compound	space group	system	experimental value	functional	remark	result
Al3Ta3As8	P-6	-	-	DFT-PBEsol	-	formation energy per atom 0.10 eV atom⁻¹
FeCoNi2	Pmm2	-	-	MEAM (force field)	without LO-TO splitting	highest phonon wavenumber at q = 0 (without LO–TO splitting) 304 cm-1
TaNbCN	R3m	-	-	revTPSS	doubtful: it includes the strain energy of another functional's geometry	formation energy per atom -0.91 eV atom⁻¹
NbWS4	Cm	-	-	GFN1-xTB (tight binding)	-	lowest zone-center optical phonon frequency (negative if imaginary) 109.9 cm-1
LaYLu2O6	P4/mmm	under 1.5 GPa pressure	-	DFT-r2SCAN	-	average volume per atom 14.7 A^3/atom
TaW	Cmme	(100)-plane biaxial strain: -1%	-	DFT-r2SCAN	-	length of lattice vector a 3.258 Å; b-axis lattice constant 4.574 Å; unit-cell parameter c 8.979 Å; D_calc 18.11 g/cm3; average distance from each atom to its closest neighbor 2.735 Å; min. Ta–1NN distance 2.772 Å
LiIn	Pm-3m	-	LiIn (Fd-3m): volume = 19.53 Å³/atom (diffraction)	optB88-vdW	-	average volume per atom 19.9 A^3/atom
TiTaNbC3	I4mm	(001)-plane biaxial strain: -1.6%	-	CHGNet 0.3.0 (machine-learned potential)	-	average volume per atom 10.9 A^3/atom